{"formula": "In2 Mn1 V1", "sg": "P4/mmm", "xc": "r2SCAN", "magnetization M [Bohr magnetons per atom]": 0.00}
{"formula": "Nb15Al3Sn2", "sg": "P2/m", "case": "(101) surface", "xc": "r2SCAN", "E_surf [J m-2]": 2.13}
{"formula": "In1 Mg2 O6 Ru1", "sg": "R3", "xc": "HSE06", "computed lowest direct bandgap [eV]": 2.73}
{"formula": "Ni2 Pt3", "sg": "P-1", "xc": "r2SCAN", "formation energy [eV/atom]": -0.09}
{"formula": "C3 Mg4 Se1 Y2", "sg": "P21/c", "xc": "r2SCAN+rVV10", "formation energy [eV/atom]": -0.52}
{"formula": "Au2 O3 Sn2", "sg": "P-1", "xc": "r2SCAN+rVV10", "computed bandgap energy [eV]": 0.00}
{"formula": "Co7 Ir1 Mg4 Y4", "sg": "Cmm2", "xc": "PBEsol", "bulk modulus K [GPa]": 81}
{"formula": "Al1 O6 Ru1 Sr2", "sg": "Fm-3m", "xc": "r2SCAN", "bulk modulus K [GPa]": 186}
{"formula": "Pd1 Pt1 Y4", "sg": "Pmc21", "xc": "r2SCAN", "bulk modulus K [GPa]": 68}
{"formula": "As3 Sc3 Sr1", "sg": "P63/mmc", "xc": "r2SCAN", "calculated density [g/cm3]": 3.90, "signed distance to the hull of all other phases (positive above) [meV atom⁻¹]": 269, "cohesive energy (E_coh) [eV/atom]": 4.36, "density of states at the Fermi level [per eV per atom]": 0.33}
{"formula": "In1 Mn2 Mo1", "sg": "Fm-3m", "xc": "PBEsol", "atomic volume [Å3/atom]": 13.9}
{"formula": "Si3B4", "sg": "P1", "xc": "r2SCAN", "formation energy [eV/atom]": 0.03}
{"formula": "Fe4 Si1 Ta1", "sg": "P63mc", "xc": "r2SCAN with spin-orbit coupling in second variation", "orbital moment mL of the most magnetic atom calculated with r²SCAN [μ_B]": 0.075}
{"formula": "Mn2 Ti1", "sg": "R-3m", "case": "double counting: fixed, bands: pbesol, kelvin: 600", "xc": "PBEsol+DMFT at 600 K with a fixed double counting, paramagnetic", "PM-state E_gap (DMFT) [eV]": 0.0, "mass enhancement m*/m from DFT+DMFT": 1.90, "Sommerfeld coefficient γ per formula unit from DMFT [mJ/(mol K²)]": 27.8, "largest persistent on-site moment along one axis in the paramagnetic DMFT solution [μ_B]": 1.00, "largest instantaneous local magnetic moment along one axis from DMFT [μ_B]": 2.29}
{"formula": "La3 Ta2 Zr5", "sg": "Pm", "xc": "r2SCAN", "formation energy [eV/atom]": 0.04}
{"formula": "B1 Co1 Ni2", "sg": "Pnma", "xc": "PBEsol", "atomic volume [Å3/atom]": 9.1}
{"formula": "C3 Mn1 Ti4", "sg": "P63/mmc", "case": "double counting: fixed, bands: r2scan, kelvin: 600", "xc": "r2SCAN+DMFT at 600 K with a fixed double counting, paramagnetic", "PM-state E_gap (DMFT) [eV]": 0.0, "long-lived local magnetic moment (DMFT) [μ_B]": 3.26, "equal-time local moment from DMFT [μ_B]": 3.51}
{"formula": "cubic In2O3", "observed": "band gap 2.9 eV (cubic bixbyite)", "xc": "HSE06", "computed bandgap energy [eV]": 2.63}
{"formula": "Cl1 N2 S3", "sg": "Pbca", "xc": "HSE06", "computed lowest direct bandgap [eV]": 1.84}
{"formula": "ZnGaBiSe", "sg": "P3m1", "case": "start: HSE06", "xc": "G0W0@HSE06 with spin-orbit coupling", "class margin from G₀W₀ quasiparticle energies [eV]": 0.51}
{"formula": "Sr3FeN3", "sg": "P21/c", "xc": "r2SCAN", "formation energy [eV/atom]": -0.74}
{"formula": "ZrNiAg2", "sg": "Pmmm", "xc": "r2SCAN", "computed bandgap energy [eV]": 0.00}
{"formula": "MgSc2ZrO6", "sg": "R3", "xc": "r2SCAN", "G [GPa]": 86, "E-modulus [GPa]": 221}
{"formula": "Mg1 O3 Zn2", "sg": "Immm", "xc": "r2SCAN", "bulk modulus K [GPa]": 183}